DFT results

compound & space group & case & method & remark & result & lab value \\
\hline
2H-LaBr2 & P63/mmc & sheet, 1 layer & DFT (LDA) & - & work function φ 4.30 eV & - \\
2H-GaS & - & - & vdW-DF2 & - & me* 0.14 mₑ & - \\
CdZnTe₂(112̄0) surface & P3m1, #156 & 13.3 Å thick film & DFT (PBEsol) & - & E_surf 0.23 J m⁻² & - \\
Si₂CGe & P3m1, #156 & neutral silicon on the germanium site (Si_{Ge}) (site 1 of 2), periodic cell with 32 atoms & DFT (LDA) & - & density of states within about 0.4 eV of the Fermi energy 0.176 states/eV per atom & - \\
TaWSe4 & P-6m2 & neutral W vacancy, 24-atom cell, from the pure elements & PBE+D3(BJ) & - & E_form 4.52 eV & - \\
wurtzite ZnSe & - & chlorine incorporated on the selenium sublattice (Cl_{Se}), on 1 of 18 sublattice sites & r2SCANh & - & calculated largest energy gap near the Fermi level 2.104 eV; calculated energy gap between occupied and unoccupied states 0.000 eV; total spin magnetic moment of the cell 1 μ_B; highest spin magnetic moment among all atomic sites 0.035 μ_B & undoped ZnSe (wurtzite, P63mc): band gap = 2.8 eV (300 K, direct) \\
K₂BiAsSnS₆ & P3, #143 & - & DFT (LDA) & - & atomic volume 25.2 Å^3/atom & - \\
Mo₆PtAl & Pm3̄, #200 & neutral aluminum monovacancy (V_{Al}), periodic cell with 32 atoms & DFT (PBE) & - & density of states within about 0.4 eV of the Fermi energy 0.809 states/eV per atom & - \\
SiGe3O8 & C2 & - & DFT (PBE) & - & formation enthalpy -1.89 eV atom⁻¹ & - \\
orthorhombic LaBO₃(010) surface & - & 10.2 Å thick film & PBE+D3 & - & conduction band minimum below the vacuum level 2.33 eV & - \\
In₂CO(112̄0) surface & P6̄m2, #187 & 7.7 Å thick film & PET-OMAD-S (machine-learned potential) & - & E_surf 0.81 J m⁻² & - \\
MnP-type PdGe(010) surface & - & 5.3 Å thick film & DFT (r2SCAN) & - & density of states within about 0.4 eV of the Fermi energy 0.423 states/eV per atom & - \\
hexagonal diamond Si & - & - & DFT (PBEsol) & - & calculated band gap 0.29 eV & band gap = 1.2 eV (4-layer polytype, optical transmission) \\
CrB-type BaPb & Cmcm & (001) surface, 12.0 Å film & PET-OMat-S (machine-learned potential) & - & E_surf 0.40 J m⁻² & - \\
MoWFe₂Ga₄Ge₄ & I4̄2m, #121 & - & AM05 & doubtful: it includes the strain energy of another functional's geometry & formation enthalpy -0.02 eV atom⁻¹ & - \\
Pb₂Bi₂Te₅ & Cm, #8 & - & HSE06@PBE & - & calculated band gap 0.36 eV & - \\
CoCu(100) surface & C2/m, #12 & 16.2 Å thick film & vdW-DF-cx & - & density of states within about 0.2 eV of the Fermi energy 0.961 states/eV per atom; spin polarisation in the vicinity of the Fermi level -62.61 %; highest spin magnetic moment among all atomic sites 1.612 μ_B & - \\
InTe & P6̄m2, #187 & - & HSE06@PBE & - & calculated Eg (direct) 0.714 eV & InTe (I4/mcm): band gap = 0.22 eV (polycrystal, optical absorption) \\
orthorhombic CrB & - & - & DFT (LDA) & - & density of states within about 0.2 eV of the Fermi energy 0.678 states/eV per atom; mean carrier speed at the Fermi energy 3.366 10⁵ m/s & - \\
CdO & Fm-3m & (001) surface, 9.6 Å film & SevenNet-0 (machine-learned potential) & - & E_surf 0.52 J m⁻² & CdO (Fm-3m): mean surface energy = 0.5 J/m² (rough surface enthalpy from heat of dissolution of powder, heat of solution calorimetry) \\
CdZn₅S₆ & P3m1, #156 & neutral sulfur monovacancy (V_{S}) (site 6 of 6), 36-atom host supercell, chemical potentials taken from the elemental phases & DFT (LDA) & doubtful: it includes the strain energy of another functional's geometry & E_form 4.30 eV & - \\
CsLi2Cl3 & Cmcm & Zn substituting for Li, 1 in 8 & mBJ & - & total spin magnetic moment of the cell 1 μ_B; highest spin magnetic moment among all atomic sites 0.344 μ_B & - \\
Hf₄Zr₂TiIrSi₈ & Pm, #6 & - & DFT (r2SCAN) & - & formation enthalpy -0.75 eV atom⁻¹ & - \\
half-Heusler ScPtSb & F-43m & Hf substituting for Sc, 1 in 16 & DFT (PBEsol) & - & calculated largest energy gap near the Fermi level 0.693 eV; calculated energy gap between occupied and unoccupied states 0.000 eV & - \\
Bi₂Sb₂SeSTe₄ & - & 2D slab & PBEsol+D3 & doubtful & ionization potential (IP) 5.79 eV & - \\
LiPd₂Cu & Fm3̄m, #225 & indium incorporated on the palladium sublattice (In_{Pd}), on 1 of 16 sublattice sites & r2SCAN+rVV10 & - & density of states within about 0.4 eV of the Fermi energy 0.311 states/eV per atom & - \\
NiCuSb₂(112̄0) surface & P3̄m1, #164 & 4.0 Å thick film & DFT (PBEsol) & - & density of states within about 0.2 eV of the Fermi energy 0.497 states/eV per atom & - \\
NaLiCu₂TiSe₄ & P4̄2m, #111 & - & DFT (PBE) & - & ω_max(Γ) of the simulation cell 366.6 cm-1 & - \\
BiSbSTe2 & - & sheet & DFT (LDA) & doubtful & conduction band minimum below the vacuum level 4.29 eV & - \\
NbSiC₂ & P6₃mc, #186 & gallium incorporated on the silicon sublattice (Ga_{Si}), on 1 of 8 sublattice sites & DFT (PBE) & - & density of states within about 0.4 eV of the Fermi energy 0.375 states/eV per atom & - \\
4H-Cu(101̄0) surface & P6₃/mmc, #194 & 4.5 Å thick film & DFT (PBE) & - & E_surf 1.33 J m⁻² & Cu (Fm-3m): mean surface energy = 1.6 J/m² (just below melting point, approximate) \\
V₂B₃(001) surface & Cmcm, #63 & 6.0 Å thick film & DFT (PBE) & - & work function φ 4.77 eV & - \\